With GGA-PBEsol, we obtain for TaV$_2$W$_3$C$_3$ [P3m1] a volume per atom of 12.0 Å^3/atom.
Calculations on barium dioxide [Cmcm] with GAM (remark: doubtful: it relaxed to a cell whose proportions differ from the given one's by over 8%) yield a volume per atom of 21.6 Å^3/atom. As measured, BaO2 (I4/mmm) has a volume of 16.52 Å³/atom (diffraction).
With PET-OMat-S (machine-learned potential), we obtain for NbRh [P2/m] (at 9 GPa) a volume per atom of 15.4 Å^3/atom. As measured, NbRh (P4/mmm) at ambient pressure has a volume of 15.38 Å³/atom (diffraction).
Calculations on GeSi$_5$ [P3m1] (at 1 GPa) with HSE06 hybrid DFT yield a volume per atom of 20.2 Å^3/atom.
Calculations on zinc-blende mercury(II) selenide [F$\bar{4}$3m] (-2% biaxial strain in the (111) plane) with WC yield a volume per atom of 28.5 Å^3/atom. In the lab, unstrained HgSe (F-43m) shows a volume of 28.15 Å³/atom (diffraction).
With r²SCAN+SOC, we obtain for α-trisilicon tetranitride [P31c] a volume per atom of 10.4 Å^3/atom. Experiment gives it a volume of 10.49 Å³/atom (diffraction).
Calculations on RbLiMgCl$_4$ [I4mm] with GGA-PBEsol yield a volume per atom of 26.7 Å^3/atom.
Calculations on GeSi4 [I-4m2] (at 1 GPa) with PET-OMAD-S (machine-learned potential) yield a volume per atom of 20.2 Å^3/atom.
With GGA-PBEsol, we obtain for SrCaZnBi$_2$ [Cmc2$_1$] a volume per atom of 30.2 Å^3/atom.
With HSE06 hybrid DFT, we obtain for SrScAgTe$_3$ [Cmcm] a volume per atom of 29.2 Å^3/atom.
With PET-OMat-S (machine-learned potential), we obtain for Heusler NbRu$_2$Al a volume per atom of 14.9 Å^3/atom. When NbRu2Al (Fm-3m) is measured, the volume is 14.43 Å³/atom (diffraction).
With GGA-PBEsol, we obtain for Ca$_3$Ag$_2$Si [P4/mmm] a volume per atom of 23.3 Å^3/atom.
Calculations on 2H-tungsten(IV) sulfide (-1% biaxial strain in the (0001) plane) with GFN1-xTB (tight binding) (remark: doubtful: it relaxed to a cell whose proportions differ from the given one's by over 8%) yield a volume per atom of 16.8 Å^3/atom. When unstrained WS2 (P63/mmc) is measured, the volume is 17.68 Å³/atom (diffraction).
Calculations on Ni$_4$SnSiO$_8$ [F$\bar{4}$3m] (at 4 GPa) with LDA+U yield a volume per atom of 9.4 Å^3/atom.
Calculations on La$_6$P$_4$TeSe [C2/m] with vdW-DF3-opt2 yield a volume per atom of 28.3 Å^3/atom.
With DFT-LDA, we obtain for In$_2$Ga$_2$N$_3$As [Cm] a volume per atom of 15.7 Å^3/atom.
With HSE06+D3, we obtain for zirconium(IV) selenide [R$\bar{3}$m] a volume per atom of 26.7 Å^3/atom.
Calculations on Ba$_2$CuZn [R3m] with HSE06 hybrid DFT yield a volume per atom of 39.2 Å^3/atom.
Calculations on MoRu [Pmmn] with TM yield a volume per atom of 14.6 Å^3/atom.
With r2SCAN meta-GGA, we obtain for Si$_2$SeO$_3$ [C2] a volume per atom of 17.5 Å^3/atom.
With PET-OMat-S (machine-learned potential), we obtain for SrMg$_2$N$_2$ [P$\bar{3}$m1] (-0.75% uniaxial strain along [1-100]) a volume per atom of 14.7 Å^3/atom.
Calculations on Ti$_6$AlSn [P4/mmm] with r2SCAN meta-GGA yield a volume per atom of 17.2 Å^3/atom.
With BEEF-vdW, we obtain for SrTaN2 [R-3m] a volume per atom of 13.5 Å^3/atom.
Calculations on xenotime-type lutetium(III) phosphate (-3% uniaxial strain along [001]) with r²SCAN+D4 yield a volume per atom of 11.2 Å^3/atom. In experiments on unstrained LuPO4 (I41/amd), the volume is 11.45 Å³/atom (diffraction).